Q: What does mBEEF give for InAl$_{5}$P$_{3}$Sb$_{3}$ [P3m1, trigonal] (-0.8% biaxial strain parallel to (0001))?
A: The strain energy is 1.541 meV per atom and the mean in-plane stress σ$_{∥}$ (positive = tensile) is -1.167 GPa.

Q: What does rVV10 give for PS [C2/m, monoclinic] (at the lattice parameters of AsS)?
A: The mean NN distance is 2.247 angstrom and the average P-site bond length (3 nearest neighbors) is 2.255 angstrom.

Q: What does evGW0@r2SCAN give for a two-dimensional (2D) nanosheet of MgCl$_{2}$ (in-plane ε$_{xx}$ = ε$_{yy}$ = +0.5%) (remark: doubtful)?
A: The calculated direct band gap is 10.29 eV.

Task: estimate the WC result for Cu$_{2}$CdSnSe$_{4}$ [Pmm2, orthorhombic] (remark: doubtful: it includes the strain energy of another functional's geometry).
Answer: formation enthalpy -0.2 eV/atom

Q: What does BEEF-vdW give for Sn$_{3}$Pt$_{2}$Se$_{10}$ [P-3m1, trigonal] (remark: doubtful: it includes the strain energy of another functional's geometry)?
A: The formation enthalpy is -0.3 eV/atom.

Q: What does EAM (force field) give for CuAu$_{5}$ [P2/m, monoclinic]?
A: The mean atomic volume is 16 Å³/atom.

Task: estimate the hybrid DFT (HSE06) result for TaNi [Pnma, orthorhombic] (remark: without LO-TO splitting).
Answer: top zone-centre optical mode 274 cm⁻¹

Q: What does DFT (r2SCAN) give for Pb$_{5}$CdS$_{3}$Te$_{3}$ [P3m1, trigonal]?
A: The unit-cell parameter a is 4.365 angstrom, the c-axis length is 21.37 angstrom, the density is 7.662 g/cc and the mean NN distance is 3.057 angstrom.

Task: estimate the DFT (PBEsol) result for Ti$_{2}$Ta$_{2}$CoAl$_{7}$ [Imm2, orthorhombic] (-1% biaxial strain parallel to (001)).
Answer: total magnetic moment per atom 0.0 μ_B/atom

Task: estimate the GW (G0W0@PBEsol) result for ZnCdHg$_{4}$Se$_{2}$Te$_{4}$ [C2, monoclinic].
Answer: calculated energy gap 1.9 eV

Q: What does PET-OMAD-S (machine-learned potential) give for TaNbVN$_{3}$ [P3m1, trigonal] (+0.5% biaxial strain parallel to (0001))?
A: The mean atomic volume is 10 Å³/atom.

Q: What does HSEsol give for HfMn$_{2}$P$_{2}$ [I4/mmm, tetragonal] (remark: without LO-TO splitting)?
A: The top zone-centre optical mode is 490 cm⁻¹.

Q: What does rVV10 give for O [P4$_{1}$2$_{1}$2, tetragonal] (remark: doubtful)?
A: The mean NN distance is 1.228 angstrom and the unit-cell parameter a is 3.963 angstrom.

Q: What does DFT (PBEsol) give for Ti$_{3}$MoN$_{4}$ [R-3m, rhombohedral]?
A: The electronic DOS in a window of about ±0.2 eV centered on the Fermi energy is 0.468 states/eV per atom.

Task: estimate the r2SCAN+rVV10 result for ZrTiO4 [R-3m].
Answer: calculated direct band gap 2.233 eV
When ZrTiO4 (alloy, Pbcn) is measured, the band gap is 3.65 eV (diffuse reflectance at room temperature).

Task: estimate the DFT (PBEsol) result for MgLa$_{2}$Co$_{2}$ [Cmmm, orthorhombic] (+2.4% [001] uniaxial strain).
Answer: electronic DOS in a window of about ±0.2 eV centered on the Fermi energy 1.130 states/eV per atom, DOS spin polarization near E$_{F}$ -28.13 %, largest local magnetic moment (spin contribution) 0.879 Bohr magnetons, strain energy 1.342 meV per atom and uniaxial stress (+ tensile, − compressive) 1.034 GPa

Task: estimate the vdW-DF3-opt2 result for C$_{12}$H$_{16}$NiO$_{2}$S$_{8}$ [P-1, triclinic].
Answer: calculated direct band gap 0.609 eV

Task: estimate the hybrid DFT (HSE06) result for FeAsP [P2/m].
Answer: calculated direct band gap 1.788 eV

Q: What does evGW0@r2SCAN give for SiO2 [P6222]?
A: The calculated energy gap is 9.2 eV.
As measured, SiO2 (P3221) has an optical gap of 8.5 eV (the onset of absorption, not the exciton's peak, at 80 K, by optical absorption, on a single crystal).

Task: estimate the DFT (r2SCAN) result for MnCu$_{5}$As [P4/mmm, tetragonal] (under 5 GPa).
Answer: mean atomic volume 13 Å³/atom

Q: What does rVV10 give for La2SnCl2 [R-3m]?
A: The formation enthalpy is -1.7 eV/atom.

Q: What does rVV10 give for C$_{4}$H$_{5}$N$_{3}$S [P-1, triclinic]?
A: The formation enthalpy is -0.1 eV/atom.

Task: estimate the DFT (LDA) result for MoNi$_{3}$Ge$_{2}$Si$_{2}$ [Amm2, orthorhombic].
Answer: electronic DOS in a window of about ±0.2 eV centered on the Fermi energy 0.580 states/eV per atom

Q: What does AK13 give for Ga7AlTe2Se6 [P3m1]?
A: The conduction-band effective mass is 0.61 m_0.